Formula, Symmetry, System, Functional, Remark, Result, experiment
Cu₃VSe₃Te, "R3m, #160", -, TPSSh, -, volume 23 Å³ per atom, -
V6GeSn, Pm-3, -, PET-OMat-S (machine-learned potential), -, energy of formation -0.2 eV per atom, -
rhombohedral LaGaO₃, -, "(0001) plane strained biaxially by +3.6%, remaining dimensions unchanged", HSE12s, -, calculated band gap 4.9 eV, "unstrained LaGaO3 (orthorhombic perovskite, Pnma): band gap = 4.4 eV"
LaCuO₃, "Ama2, #40", -, SevenNet-l3i5 (machine-learned potential), -, volume 14 Å³ per atom, LaCuO3 (P4/mmm): volume = 11.59 Å³/atom (diffraction)
Mn₄SSe₃, "Cm, #8", -, MACE-MPA-0 (machine-learned potential), not the ground state, energy of formation -0.4 eV per atom, -
InAl₂P₂Sb, "I-4m2, #119", -, DFT (LDA), -, energy of formation -0.3 eV per atom, -
Ga3AlBN5, R3m, -, HISS, -, calculated band gap 4.7 eV, -
LaCuAl, "Imm2, #44", -, hybrid DFT (HSE06), doubtful: it includes the strain energy of another functional's geometry, energy of formation -0.4 eV per atom, -
Sn₂Cd₃S₂Te₃, "R-3m, #166", -, BEEF-vdW, doubtful: the cell's symmetry or starting geometry may have kept it from a lower structure, volume 28 Å³ per atom, -
Mg₄HfSiO₈, "F-43m, #216", -, WC, -, volume 11 Å³ per atom, -
Zr₄ZnAg₃In₄, "Imm2, #44", -, PET-MAD-S 1.6 (machine-learned potential), -, transverse speed of sound in a polycrystal 2.315 km/s; elastic Debye temperature 282.4 K, -
HgCu₄, "I4/m, #87", -1% axial strain in the [110] direction, optB88-vdW, -, density of states within about 0.2 eV of the Fermi level 0.272 states/eV per atom, -
InGa₂, "Fd-3m, #227", -, PET-OMAD-S (machine-learned potential), -, volume 21 Å³ per atom, -
In₃Al₄P₇, "R3m, #160", -, HSE12s+SOC, -, calculated band gap 1.9 eV, -
Cs2Rb2AuIBr2, Cmmm, -, PET-MAD-S 1.6+D3(BJ) (machine-learned potential), -, shear modulus (Hill average) 6.12 GPa; Young's modulus (Hill average) 15.55 GPa; highest zone-centre vibration of the computed cell 89.49 cm⁻¹; energy of mixing from Cs2Rb2AuBr3 and Cs2Rb2AuI3 in the Cmmm structure 6.440 meV/atom; Poisson's ratio (Hill average) 0.270; longitudinal speed of sound in a polycrystal 2.163 km/s, -
C, "R-3m, #166", +3.6% axial strain in the [0001] direction, vdW-DF-C09, -, lowest optical phonon at the zone centre (negative if imaginary) 34.32 cm⁻¹, -
Mg₇CdO₈, "R-3m, #166", -, hybrid DFT (HSE06), -, calculated smallest direct gap 4.104 eV, -
IrRh4Al5, P4/m, -, HSE12s+SOC, -, calculated band gap 0.0 eV, -
GaAl₄Sb₃As₂, "R3m, #160", -, WC, -, calculated band gap 0.0 eV, -
SiBr₂Cl, "C2/m, #12", pressurized to 1.5 GPa, GW (G0W0@HSE06), -, calculated band gap 6.9 eV, -
Pt₅Sn, "C2/m, #12", -, PET-OMat-S (machine-learned potential), doubtful: it relaxed to a cell whose proportions differ from the given one's by over 8%, energy of formation -0.2 eV per atom, -
Na₃Li₂InO₄, "C2, #5", -, hybrid DFT (HSE06), -, calculated band gap 2.4 eV, -
Cu3Au-type MnNi₃, -, +1% axial strain in the [110] direction, optB88-vdW, -, net moment 1.2 μB per atom, "unstrained MnNi3 (Cu3Au(L1_2) type, ordered, Pm-3m): saturation moment per atom = 1.1 μB (extrapolated to 0 K, highest reported value)"
LaSeO, I4/mmm, -, DFT-PBEsol, doubtful, static permittivity 14, -
Ti₂VRh₉, "P-3m1, #164", -, HSE12s, -, calculated band gap 0.0 eV, -
BaIr₂Cd, "R-3m, #166", -, DFT (LDA), -, density of states within about 0.2 eV of the Fermi level 0.655 states/eV per atom, -
TiPt₂Se₄Te₂, "P-3m1, #164", -1% axial strain in the [11-20] direction, DFT (LDA), -, density of states within about 0.2 eV of the Fermi level 0.498 states/eV per atom; largest spin moment on one atom 0.000 μB, -
ScO, "P6₃/mmc, #194", -, DFT (r2SCAN), -, calculated band gap 0.0 eV, -
Al3P2As, Imm2, -, DFT (r2SCAN), -, calculated band gap 1.8 eV, -
Ba₂MgV₂O₈, "R-3m, #166", -, hybrid DFT (HSE06), -, density 4.633 g/cm³; mean distance to the nearest neighbour 1.847 Å; lattice constant a 5.712 Å; lattice constant c 20.12 Å; mean distance from the Mg site to its 6 nearest neighbours 2.411 Å, -
ScSbSe, "P4/nmm, #129", -, SCAN, -, density of states within about 0.4 eV of the Fermi level 0.433 states/eV per atom, -
Sn₅Ge₂Si₃, "R3m, #160", pressurized to 2 GPa, DFT-PBEsol, -, lattice constant a 4.186 Å; lattice constant c 52.65 Å; density 5.132 g/cm³; mean distance to the nearest neighbour 2.542 Å; shortest distance from Ge to its first shell of neighbours 2.521 Å; longest distance from Ge to its first shell of neighbours 2.630 Å, -